Calculated properties

| Crystal | Space group | Case | experimental value | Method | Remark | Result |
|---|---|---|---|---|---|---|
| tetragonal Cd3Fe4Ga4MnS16 | P-42m | - | - | HSE06 hybrid DFT | the magnetic order is undecided | total magnetic moment per atom 0.18 μ_B/atom |
| MoMn3AlAs4 | Pm | - | - | r2SCAN+rVV10 | - | E_f -0.34 eV/atom |
| tetragonal Co3Fe4Ga | P4/mbm | - | - | r2SCAN meta-GGA | - | max. atomic moment 2.96 Bohr magnetons; J_s 1.96 T; unsigned degree of spin polarisation at E_F 34 %; energy of the lowest non-ferromagnetic order relative to the ferromagnetic state 156 meV per magnetic atom |
| ScTa3N6 | C2 | - | - | r2SCAN meta-GGA | - | calculated density 8.94 g/cm3; E_compound − E_competing phases 83 meV per atom; cohesive energy (E_coh) 7.03 eV/atom |
| monoclinic CaCuS2Sn | Pm | - | - | r2SCAN meta-GGA | - | atomic volume 21.8 A^3/atom |
| orthorhombic BiIn2Sb | Cmmm | - | - | r2SCAN+rVV10 | - | E_f -0.04 eV/atom |
| CoSi | P21/c | (210) surface, no spin | CoSi (P213): work function 4.87 eV (polycrystal) | r2SCAN meta-GGA | - | WF 4.87 eV |
| rhombohedral B2O7Sb2Sr | R32 | - | - | r2SCAN meta-GGA | - | atomic volume 13.1 A^3/atom |
| monoclinic Bi3CaMg5 | C2/c | - | - | r2SCAN meta-GGA | - | total magnetic moment per atom 0.00 μ_B/atom |
| Hf3V7CrAl | P3m1 | - | - | r2SCAN meta-GGA | the magnetic order is undecided | total magnetic moment per atom 0.00 μ_B/atom |
| monoclinic holmium vanadate | P21/c | - | HoVO4 (I41/amd): band gap 3.79 eV (optical absorption) | HSE06 hybrid DFT | 4f levels left out | calculated minimum direct band gap 4.93 eV |
| tetragonal indium(II) oxide | I4/mmm | - | - | r2SCAN+rVV10 | - | atomic volume 18.0 A^3/atom |
| rhombohedral BaCs4I6 | R-3c | (12-32) slab | - | r2SCAN meta-GGA | - | surface formation energy 0.14 J m-2 |
| tetragonal In3Rb | P4/mmm | - | - | r2SCAN meta-GGA | - | E_f -0.12 eV/atom |
| tetragonal Bi2Sn3 | I4/mmm | - | - | r2SCAN+rVV10 | - | calculated density 9.02 g/cm3; E_compound − E_competing phases 179 meV per atom; cohesive energy (E_coh) 2.92 eV/atom; density of states at the Fermi level 0.52 per eV per atom |
| orthorhombic GaSi3 | Pmna | - | - | r2SCAN meta-GGA | - | atomic volume 20.1 A^3/atom |
| monoclinic K2Na3P3Si | P21/c | - | - | LAK | - | total magnetic moment per atom 0.00 μ_B/atom |
| rhombohedral BC6N | R3m | - | - | r2SCAN meta-GGA | - | E_f -0.13 eV/atom |
| orthorhombic AgAuRu2Se5 | Pca21 | - | - | r2SCAN+rVV10 | - | atomic volume 18.5 A^3/atom |
| monoclinic InO2Ta | Pm | - | - | r2SCAN meta-GGA | - | total magnetic moment per atom 0.00 μ_B/atom |
| VSbO3 | Pnma | - | - | r2SCAN+U | - | calculated density 6.21 g/cm3; E_compound − E_competing phases 174 meV per atom |
| Bi2IrO5 | Pm | - | - | r2SCAN+rVV10 | - | E_f -1.18 eV/atom |
| tetragonal AlFe2Os | P42/mmc | - | - | r2SCAN meta-GGA | - | shear modulus G 89 GPa; Young's modulus 233 GPa |
| rhombohedral GePo2Sb2Se2 | R-3m | (0001) slab | - | r2SCAN+D4 | - | valence band maximum below the vacuum level 4.57 eV |